Calculated properties

wolframite-type scandium niobate (P2/c), vanadium-for-scandium substitution, substituted fraction x = 1/4 by GW (G0W0 from r²SCAN) → theoretical largest E_g near the Fermi energy 2.151 eV, theoretical energy gap between occupied and unoccupied states 2.151 eV; vs expt.: undoped ScNbO4 (monoclinic wolframite-type, P2/c): band gap 4.8 eV (powder, UV-vis diffuse reflectance)
Au-Al compound Au2Al (Fm-3m), (1 1 0) surface, 8.5 Å slab by rev-vdW-DF2 → density of states N(E) averaged over approximately E_F ± 0.2 eV 0.354 states/eV per atom
PbC2N2S2 (C2/c), neutral interstitial nitrogen (N_i), 28-atom supercell by r²SCAN+rVV10 → cell spin magnetic moment 1 μ_B, maximum spin magnetic moment on a single atom 0.196 μ_B
Yb-Bi compound Yb4Bi3 (I-43d), neutral antisite ytterbium on the bismuth sublattice (Yb_Bi), 28-atom supercell by HSE06 → density of states N(E) averaged over approximately E_F ± 0.4 eV 0.360 states/eV per atom
CoIr5Cu2Al6 (Pm) by HSE06 (remark: doubtful: it includes the strain energy of another functional's geometry) → mixing energy relative to Co3CuAl3 and Ir3CuAl3 in the R3m structure -14.61 meV atom⁻¹
silver aluminum sulfide (P3m1), tungsten-for-silver substitution (W_Ag), substituted fraction x = 1/9 by HSE06 → theoretical largest E_g near the Fermi energy 0.861 eV, theoretical energy gap between occupied and unoccupied states 0.861 eV, cell spin magnetic moment 5 μ_B, maximum spin magnetic moment on a single atom 2.547 μ_B; vs expt.: undoped AgAlS2 (chalcopyrite, I-42d): band gap 3.13 eV
calcium hafnium nitride CaHf3N4 (P63/mmc) by HSE06 → density of states N(E) averaged over approximately E_F ± 0.4 eV 0.196 states/eV per atom
TaMoSe3Te (Pmm2), neutral Te vacancy, 24-atom cell, from the pure elements by r2SCAN (remark: doubtful: it includes the strain energy of another functional's geometry) → ΔE_f 2.0 eV
zirconium germanide Zr2Ge, thin (100)-oriented layer, ~8 Å thick, outermost Ge replaced by Sb by PBEsol → density of states N(E) averaged over approximately E_F ± 0.2 eV 1.126 states/eV per atom
beryllium copper tin telluride BeCu2SnTe4 (I-4) by r2SCAN → a 6.027 Å, lattice parameter c 11.92 Å
V-Ni-Al compound VNi2Al3 (P4/mmm), (1 1 0) surface, 3.9 Å slab by r2SCAN → specific surface energy 1.9 J/m^2
scandium telluride ScTe4 (P4/mcc), (1 0 0) surface, 12.6 Å slab by HSE06 → ionization potential (IP) 5.5 eV
C15 ScIr2 (Fd-3m), neutral scandium vacancy defect (Vac_Sc), Ir-rich case, periodic cell with 24 atoms by r2SCAN → ΔE_f 1.5 eV
zirconium tin sulfide ZrSn3S8 (P3m1), indium-for-tin substitution (In_Sn) (site 1 of 3), substituted fraction x = 1/9 by r²SCAN+D3(BJ) → cell spin magnetic moment 1 μ_B, maximum spin magnetic moment on a single atom 0.124 μ_B
Heusler TiCu2Al, vanadium-for-titanium substitution, 25% V doping by r2SCAN → a 5.972 Å, ⟨d⟩ from the doped site to its 8 NNs 2.605 Å, atomic volume change ΔΩ/Ω_0 -0.445 %
potassium strontium cadmium oxide K2SrCd2O4 (C2/m), (0 1 0) surface, 5.6 Å slab by r2SCAN → ionization potential (IP) 4.0 eV